First-principles data

MACE-MPA-0 (machine-learned potential) gives ordered GaP0.2As0.8 (space group #119) a lowest optical-branch frequency at the BZ center (negative for an imaginary mode) of 61.06 1/cm.
MACE-MPA-0 (machine-learned potential) predicts that MnTe3Zn2 (space group #44) (remark: not the ground state) has a lowest optical-branch frequency at the BZ center (negative for an imaginary mode) of 52.40 1/cm.
GGA-PBEsol gives ordered Si0.5Ge0.5 (space group #166) (-2% uniaxial strain along [11-20]) a lowest optical-branch frequency at the BZ center (negative for an imaginary mode) of 71.20 1/cm.
PET-OMat-S (machine-learned potential) predicts that C3Si3Sn2Zr2 (space group #160) has a lowest optical-branch frequency at the BZ center (negative for an imaginary mode) of -56.59 1/cm.
DFT-LDA gives a 2D sheet of GeSb2Se4 a lowest optical-branch frequency at the BZ center (negative for an imaginary mode) of 40.30 1/cm.
GGA-PBE gives KPZn (space group #194) (-1% biaxial strain in the (0001) plane) a lowest optical-branch frequency at the BZ center (negative for an imaginary mode) of 56.12 1/cm.
Experiment gives unstrained BrRb (Fm-3m) a refractive index of 1.553 (powder, at 589 nm, grain immersion in white light). Experiment gives unstrained BrRb (NaCl type, Fm-3m) an electronic permittivity of 2.34. GGA-PBE predicts that rock-salt BrRb (space group #225) (-1.5% biaxial strain in the (110) plane) has a lowest optical-branch frequency at the BZ center (negative for an imaginary mode) of 75.45 1/cm, a one-third of the trace of the high-frequency dielectric tensor of 2.481 and a zero-frequency electronic refractive index (directional average) of 1.575.
PET-OMat-S (machine-learned potential) gives Bi2FeO6Sc (space group #146) (+0.75% uniaxial strain along [0001]) (remark: not the ground state) a lowest optical-branch frequency at the BZ center (negative for an imaginary mode) of 80.68 1/cm.
MACE-MPA-0 (machine-learned potential) predicts that YScLa2O6 (space group P-3m1) has a lowest optical-branch frequency at the BZ center (negative for an imaginary mode) of -209.6 1/cm.
Tersoff (force field) predicts that 4H-Ge (+2.25% biaxial strain in the (0001) plane, other dimensions held) has a lowest optical-branch frequency at the BZ center (negative for an imaginary mode) of 72.62 1/cm.
PET-OMat-S (machine-learned potential) predicts that AsGeRu6 (space group #166) has a lowest optical-branch frequency at the BZ center (negative for an imaginary mode) of 43.17 1/cm.
GGA-PBEsol gives Ge4SSe2Te (space group Pmmm) a lowest optical-branch frequency at the BZ center (negative for an imaginary mode) of -118.9 1/cm.
PET-OMAD-S+D3(BJ) (machine-learned potential) predicts that rhombohedral Bi2Se3 has a lowest optical-branch frequency at the BZ center (negative for an imaginary mode) of 46.20 1/cm.
PET-OMat-S (machine-learned potential) predicts that Al8CaCo2Mg (space group #65) has a lowest optical-branch frequency at the BZ center (negative for an imaginary mode) of 73.70 1/cm.
SevenNet-l3i5 (machine-learned potential) predicts that MnO4W (space group #65) has a lowest optical-branch frequency at the BZ center (negative for an imaginary mode) of 36.15 1/cm.
rVV10 gives CdS2Sn (space group #123) a lowest optical-branch frequency at the BZ center (negative for an imaginary mode) of 48.76 1/cm.